{"compound": "Na2BrI", "space_group": "P4/mmm", "method": "DFT (PBEsol)", "volume per atom [Å3/atom]": 29.5}
{"compound": "CaPbY4O8", "space_group": "F-43m", "method": "DFT (r2SCAN)", "volume per atom [Å3/atom]": 16.4}
{"compound": "FeNiF6", "space_group": "R-3", "system": "under 8 GPa pressure", "method": "DFT (r2SCAN)", "volume per atom [Å3/atom]": 10.1}
{"compound": "rhombohedral graphite (carbon)", "system": "+1.2% strain applied along the [1-100] axis", "lab value": "unstrained C (R-3m): volume = 8.74 Å³/atom (diffraction)", "method": "SCAN+rVV10", "volume per atom [Å3/atom]": 8.8}
{"compound": "La2Ni4CuSi3", "space_group": "P-4m2", "method": "DFT (PBEsol)", "volume per atom [Å3/atom]": 15.7}
{"compound": "Zr3PdNiCuAl3", "space_group": "P-6", "system": "under biaxial strain of -0.75% in the (11-20) plane", "method": "MACE-MPA-0 (machine-learned potential)", "volume per atom [Å3/atom]": 16.7}
{"compound": "Ta2Ir5Co", "space_group": "Amm2", "system": "under biaxial strain of -0.5% in the (001) plane", "method": "DFT (PBEsol)", "volume per atom [Å3/atom]": 14.1}
{"compound": "C16Co2F24S8", "space_group": "P-1", "method": "r2SCAN+rVV10", "volume per atom [Å3/atom]": 13.8}
{"compound": "NaLi3ZrSe2S2", "space_group": "Cmm2", "method": "PET-MAD-S 1.6+D3(BJ) (machine-learned potential)", "volume per atom [Å3/atom]": 25.3}
{"compound": "BaSbTe2F", "space_group": "P4/mmm", "method": "DFT (PBEsol)", "volume per atom [Å3/atom]": 30.7}
{"compound": "Ca2MgO3", "space_group": "Immm", "method": "hybrid DFT (HSE06)", "volume per atom [Å3/atom]": 12.4}
{"compound": "Nb2AlN", "space_group": "P6_3/mmc", "method": "hybrid DFT (HSE06)", "volume per atom [Å3/atom]": 13.7}
{"compound": "r-boron nitride", "space_group": "R3m", "lab value": "BN (F-43m): volume = 5.91 Å³/atom (diffraction)", "method": "GFN1-xTB (tight binding)", "volume per atom [Å3/atom]": 9.2}
{"compound": "MgHgZn3Se5", "space_group": "Imm2", "method": "DFT (PBEsol)", "volume per atom [Å3/atom]": 24.4}
{"compound": "C6F8O4", "space_group": "P-1", "system": "under 1.5 GPa pressure", "method": "rVV10", "volume per atom [Å3/atom]": 10.8}
{"compound": "Sc6Ru3Pd2", "space_group": "Immm", "method": "DFT (LDA)", "volume per atom [Å3/atom]": 17.1}